DFT results

MgGeN<sub>2</sub> (I-42d, #122), at p = 3 GPa by PET-OMat-S (machine-learned potential) -> softest optical mode frequency at q = 0 (negative if unstable) 247.1 cm^-1, isotropic average of the lattice thermal conductivity tensor at 300 K 56.22 W m-1 K-1, κ<sub>lat</sub> ⊥ c at 300 K 56.10 W m-1 K-1, c-axis lattice thermal conductivity at 300 K 56.44 W m-1 K-1, directionally averaged lattice thermal conductivity at 300 K without isotope scattering 62.18 W m-1 K-1
Ba<sub>2</sub>La<sub>4</sub>SO<sub>7</sub> (R3m, #160) by HSE06 -> atomic volume 21.5 Å3/atom
MoAl<sub>5</sub> (Amm2, #38) by PBEsol (remark: without LO-TO splitting) -> maximum zone-center phonon frequency (no LO-TO splitting) 347 cm^-1
ScGaAl<sub>2</sub>N<sub>4</sub> (R3m, #160), (0001) biaxial strain, ε = +2.25% by PET-OMAD-S+D3(BJ) (machine-learned potential) -> atomic volume 11.8 Å3/atom
CsScSTe (R3m) by PBEsol -> atomic volume 29.3 Å3/atom
CdZn3Se3Te (R3m) by PBEsol -> formation energy per atom -0.56 eV atom⁻¹
Ba2CaNbS6 (C2/m) by PBEsol -> incompressibility 54 GPa
GdSnC (P4/nmm, #129), keeping the GdSnO lattice by optB86b-vdW+U -> net magnetic moment μ 2.34 Bohr magnetons per atom
TiTaS (P4/nmm, #129) by r2SCAN+D3(BJ)-ATM -> DOS within ~0.4 eV of E<sub>F</sub> 0.504 states/eV per atom
Rb3CdH5 (I4/mcm), +1.6% biaxial strain in the (001) plane by PET-MAD-S 1.6 (machine-learned potential) -> strain energy E<sub>s</sub> 0.849 meV per atom, average in-plane stress (tensile positive) 0.400 GPa
B2 HfNi (Pm-3m) by r²SCAN -> DOS within ~0.2 eV of E<sub>F</sub> 0.821 states/eV per atom, avg. Fermi velocity v<sub>F</sub> 5.035 10⁵ m/s, isotropically averaged Drude plasma energy 6.006 eV, ρ × λ (directional average) 7.291 10⁻¹⁶ Ω m²
MoAs<sub>2</sub> (C2/m, #12), (001) biaxial strain, ε = -0.8% by HISS -> atomic volume 16.1 Å3/atom [expt.: unstrained MoAs2 (C2): volume = 16.77 Å³/atom (diffraction)]
CaAuF<sub>5</sub> (P-1, #2), ε<sub>biax</sub> = +1% in the (001) plane, all other strains zero by PBEsol (remark: without LO-TO splitting) -> maximum zone-center phonon frequency (no LO-TO splitting) 598 cm^-1
SrSn<sub>2</sub>Sb<sub>2</sub> (R-3m, #166) by PBEsol (remark: doubtful: the cell is unstable against strain in DFT) -> elastic stiffness coefficient c<sub>11</sub> 45.58 GPa, elastic stiffness coefficient c<sub>12</sub> 22.72 GPa, elastic stiffness coefficient c<sub>13</sub> 17.48 GPa, elastic stiffness coefficient c<sub>33</sub> 36.14 GPa, elastic stiffness coefficient c<sub>44</sub> -9.88 GPa
C1 N2 Nb2 W1 (Amm2), +4.5% shear strain between [010] and [001] by HSE12+SOC -> DOS within ~0.2 eV of E<sub>F</sub> 0.054 states/eV per atom, strain energy E<sub>s</sub> 16.19 meV per atom, σ<sub>shear</sub> 10.95 GPa
TiZrTaSe6 (P3m1) by HSE06 -> DOS within ~0.2 eV of E<sub>F</sub> 0.290 states/eV per atom
Ti<sub>4</sub>CoSi (I422, #97) by MACE-MPA-0 (machine-learned potential) -> elastic stiffness coefficient c<sub>44</sub> 42.57 GPa, isotropic Poisson ratio (VRH) 0.369, longitudinal wave speed c<sub>L</sub> in a polycrystal 6.312 km s⁻¹, speed of sound (shear waves, polycrystal) 2.879 km s⁻¹, elastic Debye temperature θ<sub>D</sub> 392.2 K
Cd<sub>2</sub>Mg<sub>2</sub>STe<sub>3</sub> (P3m1, #156) by AM05 -> computed minimum vertical band gap 1.115 eV
rock-salt YN (Fm-3m), +3% uniaxial strain along [001] by GW (G₀W₀@HSE06) -> computed minimum vertical band gap 1.617 eV [expt.: unstrained YN (Fm-3m): smallest direct gap = 1.45 eV (powder, optical absorption edge)]
hexagonal close-packed Ar by HSE06+D3 -> softest optical mode frequency at q = 0 (negative if unstable) 37.65 cm^-1
Si<sub>3</sub>Ge<sub>2</sub>Sn (P3m1, #156), -0.8% uniaxial deformation along [0001] by PET-OMat-S (machine-learned potential) -> strain energy E<sub>s</sub> 0.655 meV per atom, σ (uniaxial, tension positive) -1.064 GPa
Ir<sub>3</sub>Ge (I4/mcm, #140) by PBEsol -> atomic volume 14.2 Å3/atom
Y<sub>3</sub>LuZr<sub>2</sub>P<sub>6</sub> (Amm2, #38) by PBEsol (remark: doubtful: it relaxed to a cell whose proportions differ from the given one's by over 8%) -> formation energy per atom -1.58 eV atom⁻¹
TiO (P-62m, #189), (0001) biaxial strain, ε = +1.5% by MN15-L -> computed electronic band gap 0.00 eV